Computed values

crystal	symmetry	system	experiment	theory	remark	result
Cu2AuGeTe4	I-42m	(001) in-plane biaxial strain of +2%	-	r2SCAN meta-GGA	-	unit-cell edge length a 6.180 angstrom; c 11.62 angstrom; crystal density 6.791 g/cm3; avg. NN distance rNN 2.595 angstrom; minimum distance from Te to its nearest neighbors 2.565 angstrom; maximum first-shell bond length around tellurium 2.719 angstrom
copper thiochromite	I41/amd	-	CuCr2S4 (Fd-3m): saturation moment per atom = 0.6571 μB (polycrystal, 4.2 K, pendulum magnetometer)	optB88-vdW	-	net magnetic moment μ 0.72 μ_B/atom
CoNi3Se4	P-43m	-	-	DFT-LDA	-	elastic tensor component C44 21.23 GPa; max. atomic spin moment ms 0.795 Bohr magnetons; magnetocrystalline anisotropy energy (positive for an easy axis) 0.000 meV per atom; MCA energy density (+ easy axis, − easy plane) 0.000 MJ/m³; orbital magnetic moment of the most magnetic element 0.031 Bohr magnetons; Poisson's ratio (Voigt–Reuss–Hill average) 0.312
PbBaO2	P4/mmm	-	-	DFT (PBEsol)	without LO-TO splitting	maximum zone-center phonon frequency (no LO-TO splitting) 271 1/cm
wurtzite germanium carbide	-	(0001) in-plane biaxial strain of -1.5%	-	DFT (PBEsol)	-	unit-cell edge length a 3.169 angstrom; c 5.312 angstrom; crystal density 6.084 g/cm3; avg. NN distance rNN 1.951 angstrom; minimum distance from C to its nearest neighbors 1.951 angstrom; maximum first-shell bond length around carbon 1.979 angstrom
Co3Ni2Ge	P-3m1	-	-	MACE-MPA-0 (machine-learned potential)	-	elastic tensor component C11 342.1 GPa; elastic tensor component C12 175.4 GPa; elastic tensor component C13 119.0 GPa; elastic tensor component C33 353.3 GPa; elastic tensor component C44 43.01 GPa
nickel germanate	Fd-3m	-	-	LAK	-	net magnetic moment μ 0.56 μ_B/atom
C2H8FN4O4P	Cc	uniaxial [001] strain of -0.5%	-	HSE06+D3	-	calculated minimum direct band gap 6.698 eV; E_strain 0.007 meV per atom; longitudinal stress in uniaxial tension (+) or compression (−) -0.044 GPa
Ru6W	Immm	-	-	PET-OMAD-S (machine-learned potential)	-	enthalpy of formation 0.14 eV per atom
SrAl2TiO6	R32	-	-	HSE06 hybrid DFT	-	calculated minimum direct band gap 3.169 eV
SnAu2Sb	P4/mmm	+1.6% [110] uniaxial strain, lateral dimensions fixed	-	r2SCAN meta-GGA	-	mean density of states in a window of roughly ±0.2 eV centred on EF 0.435 states/eV per atom; average vF 11.66 10⁵ m/s; E_strain 3.149 meV per atom; longitudinal stress in uniaxial tension (+) or compression (−) 2.605 GPa
Cu3W	Fm-3m	(001) in-plane biaxial strain of -1.2%	-	WC	-	average vF 3.396 10⁵ m/s